{"compound": "BaPbO2", "space_group": "Cc", "method": "HSE", "calculated band gap [eV]": 2.83}
{"compound": "NdYSnS", "space_group": "I41md", "method": "r2SCAN+rVV10", "density [g/cm³]": 5.89, "states at Fermi level [per eV per atom]": 0.22}
{"compound": "LiAgO2", "space_group": "P42/mmc", "method": "r²SCAN", "density [g/cm³]": 5.28, "energy above competing phases [meV/atom]": -8, "cohesive energy [eV/atom]": 3.43}
{"compound": "Nb4Co7Ga4", "space_group": "I-42m", "method": "r²SCAN", "calculated band gap [eV]": 0.00}
{"compound": "Fr2RbCdF5", "space_group": "P4/mmm", "method": "r²SCAN", "volume [Å³/atom]": 22.7}
{"compound": "BeSeO4", "space_group": "I-4", "method": "diffusion Monte Carlo on cohesion (with LDA's fixed nodes, against r2SCAN)", "correction by diffusion Monte Carlo to the cohesive energy [eV per atom]": -0.09}
{"compound": "Bi4AuTe5S3", "space_group": "R3m", "method": "r²SCAN", "volume [Å³/atom]": 30.8}
{"compound": "ThU2Se3S3", "space_group": "P-62m", "method": "r²SCAN", "largest atomic moment [μB]": 1.95, "magnetisation [T]": 0.00, "lead of parallel spins over the best other order [meV per magnetic atom]": -3}
{"compound": "Tl3ScF6", "space_group": "Fm-3m", "method": "r2SCAN0", "volume [Å³/atom]": 19.5}
{"compound": "Ce2Co3Ni", "space_group": "R-3m", "method": "GGA-PBE", "shear modulus [GPa]": 40.9, "Young's modulus [GPa]": 111}
{"compound": "CsAl2F7", "space_group": "P2/c", "method": "r2SCAN+rVV10", "energy of formation [eV/atom]": -3.77}
{"compound": "LiBa2OsO6", "space_group": "Fm-3m", "system": "element: Os", "method": "PBEsol+U+V (U and V by linear response)", "band gap by PBEsol+U+V [eV]": 0.88}
{"compound": "half-Heusler CaAuBi", "method": "r²SCAN", "volume [Å³/atom]": 27.4, "measured": "volume = 26.80 Å³/atom (diffraction)"}
{"compound": "TlPb2SbO4", "space_group": "Pmm2", "method": "r2SCAN+rVV10", "shear modulus [GPa]": 16, "Young's modulus [GPa]": 41}
{"compound": "Ag2Mn3O8", "space_group": "R-3m", "method": "r2SCAN+U", "energy of formation [eV/atom]": -1.30}
{"compound": "LuPaO4", "space_group": "C2/m", "method": "r²SCAN", "volume [Å³/atom]": 12.6}
{"compound": "La3CI5", "space_group": "P-1", "method": "r2SCAN+rVV10", "volume [Å³/atom]": 37.6}
{"compound": "K2CuAuCl6", "space_group": "P21/c", "method": "HSEsol", "calculated least direct gap [eV]": 1.60, "calculated band gap with spin-orbit coupling [eV]": 1.59, "density [g/cm³]": 3.46, "energy above competing phases [meV/atom]": 33}
{"compound": "Sr2ZrGeO6", "space_group": "R32", "method": "r²SCAN", "energy of formation [eV/atom]": -3.01}
{"compound": "AlB2-type CaB2", "method": "GGA-PBE", "energy of formation [eV/atom]": -0.14}
{"compound": "ClF5", "space_group": "Pnma", "method": "r²SCAN", "calculated band gap [eV]": 4.07}
{"compound": "AgVO3", "space_group": "C2/m", "method": "GGA-PBE", "energy of formation [eV/atom]": -1.67}
{"compound": "Gd2ZrPt2", "space_group": "R-3", "method": "r²SCAN", "remark": "the magnetic order is undecided", "net moment [μB/atom]": 0.00}
{"compound": "Li3ZnInGe2", "space_group": "R3m", "method": "HSE", "calculated least direct gap [eV]": 0.36}